Simulation summary

| Crystal | Symmetry | Case | expt. | Method | Remark | Result |
|---|---|---|---|---|---|---|
| clinopyroxene MgGeO₃ | #15 | under 1.5 GPa pressure | MgGeO3 (C2/c) at ambient pressure: volume 10.88 Å³/atom (293 K, diffraction) | rigid-ion Morse (force field) | - | volume 11.2 Å³/atom |
| V₃Nb₃As₂ | #155 | - | - | DFT-PBE | without LO-TO splitting | highest zone-center phonon 282 cm-1 |
| MgO | Fm-3m | - | band gap 7.7 eV (direct, optical) | DFT (LDA) | - | calculated band gap 5.04 eV |
| CrPdO₂ | #12 | -3% strain applied along the [010] axis | - | DFT-PBE | - | lattice constant a 5.045 Å; lattice constant b 2.887 Å; lattice constant c 6.363 Å; density 7.063 g/cm³; mean distance to the nearest neighbour 1.982 Å; shortest distance from Cr to its first shell of neighbours 1.967 Å |
| La₂GeCl₂ | #166 | - | - | r2SCAN+D3(BJ) | - | calculated band gap 0.59 eV |
| CdBr₂ | - | isolated sheet | - | PBE+D3 | - | calculated smallest direct gap 3.297 eV |
| α-V2O5 | Pmmn | +3% biaxial strain in the (100) plane | - | DFT-PBE | - | electron effective mass 3.71 m_e |
| Co₃Pd₂Si₁₀ | #166 | - | - | PET-OMat-S (machine-learned potential) | - | volume 14.1 Å³/atom |
| ZnHgMg₂O₄ | #99 | - | - | SevenNet-l3i5 (machine-learned potential) | - | elastic constant C44 19.49 GPa; Poisson's ratio (Hill average) 0.364; longitudinal speed of sound in a polycrystal 4.838 km/s; transverse speed of sound in a polycrystal 2.236 km/s; elastic Debye temperature 329.2 K |
| Mo2TiN3 | P2/m | - | - | DFT-PBE | - | volume 10.0 Å³/atom |
| Sn₂N₂S | #71 | - | - | DFT-PBEsol | - | calculated band gap 0.00 eV |
| MoZrTi₂Si₄ | #12 | - | - | DFT-PBEsol | - | calculated band gap 0.00 eV |
| Li₂ClBr | #166 | sheared by +1.5% between the [11̄00] and [0001] axes | - | GW (G₀W₀@PBE) | - | calculated band gap 7.35 eV |
| PtTaS₂Se₂ | #12 | - | - | rVV10 | - | density of states within about 0.2 eV of the Fermi level 0.538 states/eV per atom |
| ZrTiSe₄ | - | isolated sheet | - | DFT-HSE06 | doubtful: the step to a band edge, which was taken from another method's bands, may not hold here | ionization potential 5.51 eV |
| HfVSe4 | Pc | - | - | HSEsol | - | largest spin moment on one atom 1.865 μB |
| Ga₃In₂Sb₅ | #5 | - | - | DFT-PBEsol | doubtful: it includes the strain energy of another functional's geometry | formation energy -0.09 eV/atom |
| ScYO₃ | #156 | - | - | DFT-r2SCAN | - | calculated smallest direct gap 4.504 eV |
| ZrSiC₂ | #186 | - | - | DFT-PBEsol | - | density 4.531 g/cm³; mean distance to the nearest neighbour 1.971 Å; lattice constant a 3.286 Å; lattice constant c 11.23 Å; mean distance from the Zr site to its 4 nearest neighbours 2.143 Å |
| Pt3GeSi | Cmcm | -1% biaxial strain in the (001) plane | - | DFT-r2SCAN | - | longest distance from Ge to its first shell of neighbours 2.586 Å; strain normal to the (001) plane 1.194 % |
| Ti₅C₂N₃ | #139 | -1.5% strain applied along the [001] axis | - | DFT-PBE | - | volume 9.7 Å³/atom |
| CoRu₂Mo | #187 | - | - | DFT (LDA) | - | density of states within about 0.2 eV of the Fermi level 1.168 states/eV per atom; spin polarisation near the Fermi level 2.50 %; largest spin moment on one atom 1.029 μB |
| Ge2FeTaO6 | P4/mmm | - | - | DFT-PBEsol | - | density of states within about 0.2 eV of the Fermi level 0.434 states/eV per atom; spin polarisation near the Fermi level -74.46 %; largest spin moment on one atom 2.167 μB |
| PtRb₂S₂ | #71 | uniaxial [100] strain of -3.6%, laterally clamped | - | DFT-PBE | - | mean distance to the nearest neighbour 2.773 Å; shortest distance from Rb to its first shell of neighbours 3.385 Å; longest distance from Rb to its first shell of neighbours 4.242 Å |